Simulation summary

pyrite-type RuS2 in Pa-3, at 3 GPa; DFT (r2SCAN); average volume per atom: 15 A^3/atom [expt.: RuS2 (Pa-3) at ambient pressure: volume = 14.72 Å³/atom (diffraction)]
Al4PNS3 in P-6m2, #187; DFT (r2SCAN); average volume per atom: 17 A^3/atom
InScO3 in C2/m, +3% biaxial strain in the (010) plane; DFT-PBE; average volume per atom: 14 A^3/atom
moschelite (HgI), -0.75% uniaxial strain parallel to [100]; MACE-MPA-0+D3(BJ) (machine-learned potential); average volume per atom: 36 A^3/atom [expt.: unstrained HgI (I4/mmm): volume = 35.39 Å³/atom (diffraction)]
bcc Rb; DFT (r2SCAN); average volume per atom: 95 A^3/atom [expt.: volume = 88.56 Å³/atom (90 K, diffraction)]
Rb2AgInF6 in Fm-3m, #225; DFT-PBEsol; average volume per atom: 18 A^3/atom
Si3C2Ge in Imm2, #44, -1.6% uniaxial strain parallel to [100]; DFT-PBEsol; average volume per atom: 13 A^3/atom
Fe4Ni in Fmmm, #69, (001) in-plane biaxial strain of +1%; PET-OMat-S (machine-learned potential); average volume per atom: 12 A^3/atom